Simulation summary

antifluorite sodium monoxide by vdW-DF3-opt2 → calculated minimum vertical gap between the valence and conduction bands 2.00 eV
GdNi (Cmcm, orthorhombic) by r2SCAN+D4 → ΔHf -0.30 eV/atom [measured: formation enthalpy -60 kJ/mol, or -0.31 eV per atom (by direct synthesis calorimetry)]